Mo-Ru-Al compound MoRuAl4 [Cmmm], (100) surface plane, 9.0 Å slab; vdW-DF-C09; work function 4.3 eV
ordered Hf0.75Ti0.25SSe [Pm], ultrathin sheet, thickness 1 layer; HSE06+D3; theoretical direct band gap 1.120 eV
hafnium titanium nitride HfTiN [P3m1], neutral point defect Ti_Hf, calculated in a cell of 27 atoms; DFT (PBEsol); DOS near E_F (about ±0.4 eV) 0.776 states/eV per atom
ordered Cd0.25Hg0.75Se0.5Te0.5 [R3m], neutral point defect V_Cd, calculated in a cell of 32 atoms; DFT (PBEsol); theoretical HOMO-LUMO gap 0.000 eV
NaHf3O6 [Cm]; DFT (PBEsol); V/N 12 Å³/atom
indium aluminum arsenide In5AlAs6 [P-1], neutral point defect In_Al, calculated in a cell of 48 atoms; hybrid DFT (HSE06); DOS near E_F (about ±0.4 eV) 0.433 states/eV per atom
LaSF [P63/mmc], neutral S interstitial, 24-atom cell; hybrid DFT (HSE06); theoretical largest eigenvalue gap in the neighborhood of the Fermi level 2.640 eV; theoretical HOMO-LUMO gap 2.640 eV [expt.: undoped LaSF (P4/nmm): band gap 2.71 eV (powder, diffuse reflectance)]
HgZn5S5Se [P3m1], point defect P_S (site 5 of 5), 1-in-20 replacement; vdW-DF2; theoretical largest eigenvalue gap in the neighborhood of the Fermi level 0.865 eV; theoretical HOMO-LUMO gap 0.000 eV
ordered Sc2CuGa0.5Al0.5 [R-3m], point defect Zn_Al, 1-in-4 replacement; BEEF-vdW; DOS near E_F (about ±0.4 eV) 0.803 states/eV per atom
ordered Mg0.25Zn0.75O [P2_1/m], (010) surface plane, 6.0 Å slab; DFT (r2SCAN); surface energy γ 1.8 J/m2
Mo-Al compound MoAl4 [Cm]; DFT (r2SCAN); a 5.238 angstrom; unit-cell parameter b 17.70 angstrom; c 5.195 angstrom; conventional unit cell angle β 99.65 °
NiSe (nickel(II) selenide) [P-3m1], ultrathin sheet, 4-layer-thick film; PBEsol+DMFT; largest local d moment surviving at long times in the paramagnet 0.113 μ_B; maximum instantaneous local moment of a d shell 1.077 μ_B; quasiparticle mass enhancement 1/Z 1.341
Cu3Au-type TiIr3, point defect Ag_Ir, 1-in-24 replacement; DFT (r2SCAN); substitution energy E_sub 1.6 eV
copper zinc aluminum selenide Cu2ZnAlSe4 [I-42m], point defect Ga_Al, 1-in-4 replacement; PET-OMat-S (machine-learned potential); substitution energy E_sub 0.6 eV
cobalt palladium hafnium germanide CoPd5HfGe4 [Amm2]; hybrid DFT (HSE06); V/N 15 Å³/atom
La-Cu-Ga-Sn compound LaCu2GaSn [P4/nmm], (100) surface plane, 8.7 Å slab; DFT (r2SCAN) (remark: doubtful: the cells may differ in a second way, such as a distortion that only some of them made, so their differences needn't come from the stated change); work function 4.0 eV